- CuBiO<sub>2</sub> (space group P3m1), pressure: 8 GPa: PBE+U+D3(BJ) calculated minimum direct band gap 1.816 eV
- PdNiCu<sub>2</sub>Sn<sub>4</sub> (space group P-3m1): PBEsol ρ<sub>calc</sub> 8.738 g/cc, ⟨d<sub>NN</sub>⟩ 2.587 angstrom, lattice parameter a 4.037 angstrom, lattice constant c 10.32 angstrom, ⟨d<sub>NN</sub>⟩ (Cu site, 8-fold coordination) 2.651 angstrom
- HfTaPd<sub>2</sub>Si<sub>4</sub> (space group Pm), ε<sub>biax</sub> = +2% in the (100) plane: r²SCAN near-Fermi-level density of states (DOS, window half-width ≈ 0.2 eV) 0.279 states/eV per atom, ΔE vs. the undeformed cell 8.474 meV atom⁻¹, mean in-plane normal stress in the tension-positive convention 4.183 GPa
- Sr<sub>2</sub>ZrRuO<sub>6</sub> (space group I4/m), ε<sub>biax</sub> = +3.6% in the (001) plane: MACE-MPA-0 (machine-learned potential) ΔE vs. the undeformed cell 27.08 meV atom⁻¹, mean in-plane normal stress in the tension-positive convention 8.636 GPa
- ordered Hf<sub>0.5</sub>Ti<sub>0.5</sub>O<sub>2</sub> (space group C2/m), C2/m-ordered, unlike-pair fraction 25%: PBE volume 13.2 Å^3/atom
- LiOH (space group P4/nmm), ε<sub>biax</sub> = +2% in the (001) plane: r2SCAN+D4 hole effective mass (harmonic mean over directions) 1.907 m_e, ΔE vs. the undeformed cell 1.400 meV atom⁻¹, mean in-plane normal stress in the tension-positive convention 1.513 GPa
- GaAl2P3 (space group P3m1): PBEsol+D3 calculated bandgap energy 1.41 eV
- LiIn (space group Pm-3m): r²SCAN ρ<sub>calc</sub> 5.307 g/cc, ⟨d<sub>NN</sub>⟩ 2.914 angstrom, lattice parameter a 3.365 angstrom, minimum nearest-neighbour distance for In 2.914 angstrom; vs observed: LiIn (Fd-3m): density = 5.158 g/cm³ (single crystal, 293 K)
- ordered Hf<sub>0.25</sub>Ti<sub>0.75</sub>Si<sub>2</sub> (space group Imm2), applied [001]–[010] shear of +4.5%: PBE calculated bandgap energy 0.00 eV
- Hf<sub>2</sub>ZrVO<sub>8</sub> (space group Cmmm): PET-OMat-S (machine-learned potential) arithmetic mean of the Voigt and Reuss shear moduli 97.75 GPa, Hill-averaged Young's modulus 253.0 GPa, Poisson's ratio (Hill) 0.294, polycrystalline longitudinal sound velocity 6.866 km/s, polycrystalline transverse sound velocity 3.707 km/s, Debye temperature Θ<sub>D</sub> from the average sound velocity 535.1 K
- cubic Y2O3 (space group Ia-3), -1% biaxial strain in the (001) plane: PBEsol volume 14.5 Å^3/atom; vs observed: unstrained Y2O3 (Ia-3): volume = 14.91 Å³/atom (diffraction)
- CuScO<sub>2</sub> (space group P4/mmm): LDA (remark: doubtful: it includes the strain energy of another functional's geometry) heat of formation -2.12 eV/atom
- Ga5Al3N8 (space group Cm), +1% uniaxial strain along [001]: PBEsol electron band mass 0.22 m_e
- PbRe<sub>2</sub>O<sub>6</sub> (space group R-3m): PBE volume 13.6 Å^3/atom
- Fe<sub>2</sub>Co<sub>3</sub>Pt (space group Cmmm): PBE (remark: without LO-TO splitting) highest Γ-point phonon frequency 280 cm⁻¹
- ordered Sc<sub>0.5</sub>In<sub>0.5</sub>N (space group R-3m), -0.75% [0001] uniaxial strain: PET-MAD-S 1.6 (machine-learned potential) volume 11.8 Å^3/atom
- TaNb3O8 (space group Pmmm), -1% biaxial strain in the (010) plane: SevenNet-0 (machine-learned potential) volume 12.0 Å^3/atom
- WReS4 (space group P-3m1): PBE+D3(BJ) ρ<sub>calc</sub> 8.049 g/cc, ⟨d<sub>NN</sub>⟩ 2.398 angstrom, lattice parameter a 3.152 angstrom, lattice constant c 23.90 angstrom, ⟨d<sub>NN</sub>⟩ (Re site, 6-fold coordination) 2.394 angstrom
- MgAl<sub>2</sub>ZrO<sub>6</sub> (space group P4/mmm): SCAN volume 9.4 Å^3/atom
- ordered AlAs<sub>0.5</sub>Sb<sub>0.5</sub> (space group P-4m2): LDA (remark: without LO-TO splitting) highest Γ-point phonon frequency 366 cm⁻¹
- ordered Mg<sub>0.75</sub>Zn<sub>0.25</sub>O (space group Pm-3m): HSE06 calculated bandgap energy 3.92 eV
- Mg<sub>2</sub>SbI (space group R3m): LDA (VWN) calculated bandgap energy 0.18 eV
- NaLa2FeO6 (space group R-3): PBE0 calculated bandgap energy 3.52 eV
- ordered Si<sub>0.5</sub>Ge<sub>2.5</sub>N<sub>4</sub> (space group Pm), ε<sub>biax</sub> = +0.5% in the (001) plane: LDA longest N–X distance (X = first-shell neighbor) 1.870 angstrom, (001) out-of-plane strain -0.430 %
- NiIn<sub>2</sub>O<sub>4</sub> (space group I4/mmm): PBEsol (remark: doubtful) heat of formation -1.03 eV/atom
- LaGe<sub>2</sub>TaO<sub>8</sub> (space group I-4m2): PBE bulk modulus 165 GPa
- MnPbF<sub>6</sub> (space group P4/mmm), lattice fixed to that of HgPbF<sub>6</sub>: PBE near-Fermi-level density of states (DOS, window half-width ≈ 0.2 eV) 0.165 states/eV per atom, spin polarisation in the vicinity of the Fermi level 29.20 %, maximum local spin moment 3.418 Bohr magnetons
- CaZn<sub>3</sub>O<sub>4</sub> (space group I-42m): PBEsol electron band mass 0.26 m_e
- Pt<sub>3</sub>Zn<sub>3</sub>Sb<sub>2</sub> (space group Pmm2): PET-OMAD-S (machine-learned potential) (remark: without LO-TO splitting) highest Γ-point phonon frequency 202 cm⁻¹
- Zn<sub>3</sub>Si<sub>2</sub>GeN<sub>6</sub> (space group P31m): PBE volume 11.2 Å^3/atom
- A-type La<sub>2</sub>O<sub>3</sub>: PBE+D3(BJ) lowest q = 0 optical phonon frequency ν<sub>opt</sub> (minus sign if imaginary) 101.5 cm⁻¹
- nitratine (NaNO<sub>3</sub>): PBE+D3 calculated bandgap energy 2.82 eV